Computed values

According to DFT (PBE), Fe substituting for Pt in Mg2PtSi (P63/mmc) (1 in 8) has a density of states within about 0.4 eV of the Fermi level of 0.192 states/eV per atom. According to LAK, a neutral W vacancy (site 1 of 2) in W2MoCrN4 (P3m1) (32-atom supercell) has a density of states within about 0.4 eV of the Fermi level of 0.327 states/eV per atom, a spin polarisation near the Fermi level of -9.58 %, a net spin moment of the cell of 11.32 μB and a largest spin moment on one atom of 2.819 μB. At the revPBE level, a neutral P vacancy (3-fold site) in MoNiP (P-62m) (27-atom cell) shows a density of states within about 0.4 eV of the Fermi level of 0.648 states/eV per atom. According to PBE+D3(BJ), Pt2SSe3 (Cm) has a density of states within about 0.4 eV of the Fermi level of 0.233 states/eV per atom. At the PBE+D3(BJ) level, trigonal IrTe2 (remark: doubtful) shows a density of states within about 0.4 eV of the Fermi level of 0.531 states/eV per atom. At the DFT (PBE) level, MoWO4 (Pc) shows a density of states within about 0.4 eV of the Fermi level of 0.224 states/eV per atom. At the DFT-LDA level, SrAlSi (P-6m2) shows a density of states within about 0.4 eV of the Fermi level of 0.403 states/eV per atom. According to DFT (PBE), stannite Cu2MnSnS4 has a density of states within about 0.4 eV of the Fermi level of 0.171 states/eV per atom, a spin polarisation near the Fermi level of 12.55 % and a largest spin moment on one atom of 3.934 μB. In the lab, it shows an ordered moment of 4.28 μB (single crystal, for Mn, 2 K, single-crystal neutron diffraction). According to r2SCAN+rVV10, HfMoSe4 (P-3m1) has a density of states within about 0.4 eV of the Fermi level of 0.138 states/eV per atom. According to DFT (PBEsol), substitutional Pt on the Ni site in B20 NiSi (1 out of 16) has a density of states within about 0.4 eV of the Fermi level of 0.372 states/eV per atom. At the r2SCAN meta-GGA level, hexagonal Ag2O (P-3m1) shows a density of states within about 0.4 eV of the Fermi level of 0.541 states/eV per atom. At the DFT (PBE) level, Ga3NPAs (Cm) shows a density of states within about 0.4 eV of the Fermi level of 0.029 states/eV per atom. According to DFT (PBEsol), substitutional Cl on the C site in Hf2CN (P-1) (1 out of 8) has a density of states within about 0.4 eV of the Fermi level of 0.251 states/eV per atom. According to optB88-vdW, Ti2MoWS8 (Pm) has a density of states within about 0.4 eV of the Fermi level of 0.303 states/eV per atom. According to DFT (PBE), AlRe3 (Fm-3m) has a density of states within about 0.4 eV of the Fermi level of 0.692 states/eV per atom. According to RPBE, substitutional Pb on the Na site in NaPd3O4 (Pm-3n) (1 out of 4) has a density of states within about 0.4 eV of the Fermi level of 0.376 states/eV per atom.